{"compound": "La6C2N", "space_group": "C2/m", "method": "HSE06 hybrid DFT", "theoretical VBM–CBM gap [eV]": 0.0}
{"compound": "tetragonal NiBiO4", "space_group": "I41md, tetragonal", "system": "(110) face, 7.1 Å thick film", "method": "WC", "theoretical VBM–CBM gap [eV]": 0.0}
{"compound": "Nb2Pd", "space_group": "I4/mcm", "method": "GGA-PBEsol", "theoretical VBM–CBM gap [eV]": 0.0}
{"compound": "tetragonal WCu4Al3", "space_group": "P4/mmm, tetragonal", "system": "(110) face, 3.9 Å thick film", "method": "r2SCAN meta-GGA", "theoretical VBM–CBM gap [eV]": 0.0}
{"compound": "rhombohedral ZnReF6", "space_group": "R-3, rhombohedral", "system": "(11-20) face, 12.9 Å thick film", "method": "GAM", "theoretical VBM–CBM gap [eV]": 1.0}
{"compound": "FeCo4", "space_group": "I4/m", "system": "(110) surface, 8.8 Å film", "method": "HSE06 hybrid DFT", "theoretical VBM–CBM gap [eV]": 0.0}
{"compound": "monoclinic HfScZr6Sb4P4", "space_group": "Cm, monoclinic", "method": "r2SCAN+SOC", "theoretical VBM–CBM gap [eV]": 0.0}
{"compound": "tetragonal CaMg2ZnN", "space_group": "P4/mmm, tetragonal", "method": "DFT-LDA", "theoretical VBM–CBM gap [eV]": 0.0}
{"compound": "ScHfIrCo", "space_group": "F-43m", "system": "(110) surface, 9.0 Å film", "method": "HSE06 hybrid DFT", "theoretical VBM–CBM gap [eV]": 0.0}
{"compound": "ZnSnBi2", "space_group": "I-42d", "system": "(110) surface, 6.9 Å film", "method": "r2SCAN+SOC", "theoretical VBM–CBM gap [eV]": 0.0}
{"compound": "W2MoSe4Te2", "space_group": "Cm", "method": "HSE06+D3", "theoretical VBM–CBM gap [eV]": 1.4}
{"compound": "monoclinic TaMn2S6", "space_group": "C2/m, monoclinic", "system": "two-dimensional (2D) nanosheet, 1 monolayer", "method": "HSE06 hybrid DFT", "theoretical VBM–CBM gap [eV]": 0.0}
{"compound": "orthorhombic TlScO2", "space_group": "Ima2, orthorhombic", "method": "HSE06 hybrid DFT", "theoretical VBM–CBM gap [eV]": 3.6}
{"compound": "BeZnTeS", "space_group": "Cm", "method": "DSH", "theoretical VBM–CBM gap [eV]": 2.7}
{"compound": "Nb2VAu2", "space_group": "I4/mmm", "method": "GGA-PBEsol", "theoretical VBM–CBM gap [eV]": 0.0}
{"compound": "monoclinic SrSbO2Cl", "space_group": "P21/m, monoclinic", "system": "(010) face, 6.2 Å thick film", "method": "HSEsol", "theoretical VBM–CBM gap [eV]": 4.5}
{"compound": "monoclinic BaCaFeN2", "space_group": "C2/m, monoclinic", "method": "HSE06 hybrid DFT", "remark": "not the ground state; doubtful", "theoretical VBM–CBM gap [eV]": 0.8}
{"compound": "monoclinic BiIn3Sb2Te9", "space_group": "Cm, monoclinic", "method": "HSE06+D3(BJ)", "theoretical VBM–CBM gap [eV]": 0.4}
{"compound": "Hf2ZrSnO8", "space_group": "P-42m", "method": "SCAN", "theoretical VBM–CBM gap [eV]": 4.5}
{"compound": "FeSi-type RuSi", "space_group": "P213, cubic", "method": "HSE06 hybrid DFT", "theoretical VBM–CBM gap [eV]": 0.7, "experiment": "band gap 0.26 eV (electrical transport)"}
{"compound": "orthorhombic InB3N3P", "space_group": "Amm2, orthorhombic", "method": "rev-vdW-DF2", "theoretical VBM–CBM gap [eV]": 0.0}
{"compound": "TiCoGe", "system": "slab model of the (10-10) surface, ~10 Å thick, indexed on the ordered crystal's axes, outermost Co replaced by Mo", "method": "r2SCAN meta-GGA", "theoretical VBM–CBM gap [eV]": 0.0}
{"compound": "tetragonal ordered ZnSe0.5Te0.5", "space_group": "I-42d, tetragonal", "system": "(110) face, 18.6 Å thick film", "method": "WC", "theoretical VBM–CBM gap [eV]": 1.4, "experiment": "bulk ZnSe0.5Te0.5 (alloy, F-43m): band gap 2.12 eV"}
{"compound": "rhombohedral LaYO2", "space_group": "R-3m, rhombohedral", "system": "(10-10) face, 11.0 Å thick film", "method": "r2SCAN+D3(BJ)-ATM", "theoretical VBM–CBM gap [eV]": 0.0}